r2SCAN, from the Fermi surface gives cubic Zn2Cr3C (P4_132) a mean plasma frequency of 1.74 eV.
PBE, from the Fermi surface gives trigonal Rb3Cl2 (P-3m1) a mean plasma frequency of 1.85 eV.
r2SCAN+rVV10, from the Fermi surface gives BaMg2RhH8 (P-3m1) a mean plasma frequency of 2.98 eV.
r2SCAN+rVV10, from the Fermi surface predicts that CaIn2 (P63/mmc) has a mean plasma frequency of 2.11 eV.
r2SCAN+rVV10, from the Fermi surface predicts that BaRhH2 (P4/mmm) has a mean plasma frequency of 5.08 eV.
r2SCAN, from the Fermi surface gives orthorhombic NiLa3N (Pnma) a mean plasma frequency of 2.11 eV.
r2SCAN, from the Fermi surface gives hexagonal OsSc6Te2 (P-62m) a mean plasma frequency of 1.72 eV.
r2SCAN, from the Fermi surface gives cubic Rh4Ca3Ge4 (I-43m) a mean plasma frequency of 2.60 eV.
r2SCAN+rVV10, from the Fermi surface predicts that orthorhombic PdNaH4 (Cmmm) has a mean plasma frequency of 3.07 eV.
r2SCAN+rVV10, from the Fermi surface predicts that hexagonal Cu2La2Br (P-6m2) has a mean plasma frequency of 2.59 eV.
r2SCAN, from the Fermi surface predicts that tetragonal Pt4Y5 (P4_12_12) has a mean plasma frequency of 1.63 eV.
r2SCAN, from the Fermi surface predicts that orthorhombic CuLa2Ge6 (Amm2) has a mean plasma frequency of 3.55 eV.
r2SCAN, from the Fermi surface gives Ni3Bi5S2 (P-3m1) a mean plasma frequency of 3.85 eV.
r2SCAN+rVV10, from the Fermi surface gives NiTaTe5 (Cmcm) a mean plasma frequency of 2.98 eV. When NiTaTe5 (Cmcm) is measured, the plasma energy is 2.6 eV (single crystal, along c, Drude-Lorentz fit to polarized infrared reflectance).
r2SCAN+rVV10, from the Fermi surface predicts that hexagonal Hf2CoTe2 (P6_3/mmc) has a mean plasma frequency of 2.46 eV.
r2SCAN+rVV10, from the Fermi surface gives tetragonal ZrLuSb (I4/mmm) a mean plasma frequency of 3.45 eV.
r2SCAN, from the Fermi surface predicts that hexagonal Hf4InN3 (P6_3/mmc) has a mean plasma frequency of 2.87 eV.
r2SCAN, from the Fermi surface gives rhombohedral Ni4Ge3P9 (R3) a mean plasma frequency of 1.95 eV.
r2SCAN, from the Fermi surface predicts that hexagonal AlCu42Ni8Pa14 (P-6) has a mean plasma frequency of 0.99 eV.
r2SCAN, from the Fermi surface gives orthorhombic TiHf2Sb (Cmcm) a mean plasma frequency of 2.91 eV.
r2SCAN+rVV10, from the Fermi surface predicts that orthorhombic BiAcI (Cmcm) has a mean plasma frequency of 3.36 eV.
r2SCAN, from the Fermi surface predicts that Li3Ba4Ge3As2 (Pmm2) has a mean plasma frequency of 1.56 eV.
r2SCAN+rVV10, from the Fermi surface predicts that orthorhombic Tl2Ca7N2Te (Cmmm) has a mean plasma frequency of 1.16 eV.
r2SCAN, from the Fermi surface gives Mn2Fe2N (P4/mmm) a mean plasma frequency of 3.76 eV.